Computed values

[SevenNet-0+D3(BJ) (machine-learned potential)] Ca2 Cd1 Cl8 Sn1 (space group P4mm), pressure: 3 GPa: V/N = 24.5 Å³ per atom
[PBEsol] C1 Nd1 Ni3 (space group Pm-3m), pressure: 3 GPa: V/N = 12.3 Å³ per atom
[MACE-MPA-0+D3(BJ) (machine-learned potential)] Li2 Na2 O1 Se3 (space group P3m1): V/N = 19.0 Å³ per atom
[PET-OMat-S (machine-learned potential)] Li1 Mg2 (space group P-6m2): V/N = 21.6 Å³ per atom
[WC] delafossite CuAlO2 (space group R-3m), under biaxial strain of -0.8% in the (0001) plane: V/N = 9.8 Å³ per atom; vs measured: unstrained CuAlO2 (R-3m): volume = 10.04 Å³/atom (diffraction)
[PBE] In2 Na1 Sr1 (space group Fm-3m), -1.6% uniaxial strain parallel to [110]: V/N = 30.5 Å³ per atom
[r²SCAN] La2 Mn1 O6 Ru1 (space group Fm-3m): V/N = 12.0 Å³ per atom
[rev-vdW-DF2] WMoS2Se2 (space group P-6m2), -2.4% biaxial strain in the (0001) plane: V/N = 18.5 Å³ per atom
[MACE-MPA-0 (machine-learned potential)] NbWC2 (space group Pmm2): V/N = 10.9 Å³ per atom
[PBE] Al5 As6 Ga1 (space group Pmm2), under biaxial strain of +3% in the (001) plane: V/N = 24.3 Å³ per atom
[PBEsol] Ni3 Pd1 Pt2 Si2 (space group Pm): V/N = 12.5 Å³ per atom
[PBE+D3(BJ)] Mo4 S3 Se4 Te1 (space group Cm), +3% uniaxial strain parallel to [100]: V/N = 19.9 Å³ per atom
[rSCAN] zincblende InN, under biaxial strain of -2.4% in the (001) plane: V/N = 15.2 Å³ per atom; vs measured: unstrained InN (P63mc): volume = 15.39 Å³/atom (diffraction)
[PBE+D3(BJ)] ordered Sb2Se0.75S0.25 (space group P3m1): V/N = 26.9 Å³ per atom
[LDA] Al4 As1 P2 Sb1 (space group Pmm2), -1% uniaxial strain parallel to [010]: V/N = 22.4 Å³ per atom
[PET-OMAD-S (machine-learned potential)] In1 N4 Sc1 Y2 (space group R-3m): V/N = 13.0 Å³ per atom
[MACE-MPA-0+D3(BJ) (machine-learned potential)] Mg2ScGa3O8 (space group Cm), -1.5% biaxial strain in the (001) plane: V/N = 10.9 Å³ per atom
[PET-OMat-S (machine-learned potential)] Cl1 Cs1 Ge1 I2 (space group Pmmm): V/N = 39.3 Å³ per atom
[r²SCAN] Al2 Bi1 La1 O6 (space group P4_2/mcm), under biaxial strain of -2% in the (001) plane: V/N = 10.6 Å³ per atom
[PBE] SnSi3CGe3 (space group Cm): V/N = 20.3 Å³ per atom
[PBEsol] Si2 Sn1 (space group Cm): V/N = 24.4 Å³ per atom
[r²SCAN] InFeNAs (space group P3m1): V/N = 16.0 Å³ per atom
[MACE-MPA-0 (machine-learned potential)] SnGe4Si (space group P3m1), -0.75% biaxial strain in the (11-20) plane: V/N = 24.4 Å³ per atom
[PBEsol] Ge4 O8 Si1 W1 (space group P2/m): V/N = 12.9 Å³ per atom
[PET-OMat-S (machine-learned potential)] HgZnS2 (space group P3m1), +2% biaxial strain in the (11-20) plane: V/N = 23.9 Å³ per atom
[LDA] Ag (space group Fm-3m): V/N = 16.0 Å³ per atom; vs measured: volume = 17.06 Å³/atom (diffraction)
[r²SCAN] Ag1 Al12 Cu1 Pt2 (space group P3m1), pressure: 20 GPa: V/N = 14.1 Å³ per atom
[SCAN] NaLiO (space group P63/mmc): V/N = 10.2 Å³ per atom
[PBE+D3(BJ)] Ga4 In4 S1 Se7 (space group P3m1): V/N = 26.5 Å³ per atom
[PBE+D3(BJ)] ordered Sb2Se0.5Te2.5 (space group P1), under biaxial strain of +1% in the (100) plane (remark: doubtful: it relaxed to a cell whose proportions differ from the given one's by over 8%): V/N = 31.0 Å³ per atom
[PBE] Mo3 N4 Nb1 (space group P-3m1): V/N = 10.3 Å³ per atom
[PET-MAD-S 1.6 (machine-learned potential)] beta-quartz GeO2: V/N = 16.4 Å³ per atom; vs measured: GeO2 (P42/mnm): volume = 9.20 Å³/atom (diffraction)